KAlMo2O8 (P-3m1), (10-10) surface, 9.7 Å film; LDA; ionization energy: 6.67 eV
Ge4SSeTe2 (0 1 0) (Cm), 8.0 Å film; PBE; ionization energy: 4.63 eV
BiSbSeTe2 (C2/m), 2D slab, 1 layer; PBE+D3; ionization energy: 5.04 eV
lithium metaborate (1 1 0) (I-42d), 4.5 Å film; PBEsol+D3; ionization energy: 5.98 eV
sodium bismuth sulfide (11-20) (R-3m), 8.1 Å film; PBE+D3(BJ); ionization energy: 4.55 eV
SSeSn (1 1 0) (Imma), 8.1 Å film; r²SCAN; ionization energy: 6.05 eV
Hf3S3SeTe2 (P31m), 2D slab, 2 layers; PBE+D3(BJ) (remark: doubtful); ionization energy: 4.81 eV
ZrSnS4 (P2/m), sheet, 1 layer; HSE03; ionization energy: 7.05 eV
lanthanum rhodate (0 0 1) (Pnma), 10.9 Å film; PBEsol; ionization energy: 4.28 eV
wurtzite CdS (P63mc), (10-10) surface, 10.7 Å film; PBE+D3(BJ); ionization energy: 6.04 eV; vs expt.: CdS (P63mc): ionisation energy = 7.26 eV (photoemission)
Al2As3Ga2P (11-20) (R3m), 7.9 Å film; LDA; ionization energy: 5.44 eV
AsCaCdCl (11-20) (P-6m2), 9.3 Å film; PBE; ionization energy: 4.51 eV